Simulation summary

compound; space group; case; theory; remark; result; measured
Sn2SiGeO8; Immm; (001)-plane biaxial strain: +2%; r2SCAN; -; electron effective mass 0.20 m_e; -
WMo3SeTe7; P3m1; +1.5% uniaxial strain parallel to [11-20]; rev-vdW-DF2; -; mean transverse strain -0.319 %; -
BaPbHf2O6; Pmm2; -; PBE+U; -; calculated band gap 3.3 eV; -
L12 FeNi3; Pm-3m; +1.5% uniaxial strain along [001], other dimensions held; PBEsol; -; "density of states at the Fermi level 0.777 states/eV per atom; spin polarisation near the Fermi level -60.68 %; largest spin moment on one atom 2.882 μB; energy relative to the unstrained cell 2.046 meV/atom; uniaxial stress, positive in tension 4.583 GPa"; unstrained FeNi3 (Cu3Au type, Pm-3m): ordered moment 2.97 μB (for Fe, ordered, neutron diffraction)
β-molybdenum disilicide; P6222; (0001)-plane biaxial strain: +2%; r2SCAN; -; "energy relative to the unstrained cell 13.47 meV/atom; mean in-plane stress, positive in tension 7.890 GPa"; -
BC2N; P2221; -; GW (G₀W₀@PBE); -; calculated smallest direct gap 3.560 eV; -
GaAl3PAs3; Cm; -; PBE0@PBE; -; calculated smallest direct gap 2.824 eV; -
Lu4ScGaAl2O12; R3; -1.2% uniaxial strain along [1-100]; PBE; doubtful: it includes the strain energy of another functional's geometry; energy relative to the unstrained cell 3.267 meV/atom; -
Hg2BiBr; P3m1; -; PET-OMAD-S (machine-learned potential); without LO-TO splitting; highest zone-center phonon 137 cm-1; -
cubic perovskite CsCaF3; Pm-3m; -; PBEsol; -; calculated band gap 7.1 eV; -
HfNbV2O8; P2/m; -; LDA; -; "spin polarisation near the Fermi level 81.41 %; largest spin moment on one atom 1.266 μB"; -
ordered PbS0.5Se0.5; R-3m; +1.5% uniaxial strain parallel to [0001]; PBE; -; "energy relative to the unstrained cell 0.947 meV/atom; uniaxial stress, positive in tension 0.760 GPa"; -
cubic perovskite calcium titanium oxide; -; -; PBEsol; -; bulk modulus 189 GPa; CaTiO3 (Pnma): bulk modulus 170 GPa (in situ X-ray diffraction equation of state)
Ir2AgCuAl12; P3m1; external pressure of 20 GPa; PET-MAD-S 1.6 (machine-learned potential); -; volume 14 Å³/atom; -
PbCuS2; P4/mmm; -; LDA; -; formation energy -0.2 eV/atom; -
ordered Mg0.4Zn0.6O; R3m; -; PBE; -; formation energy -1.9 eV/atom; -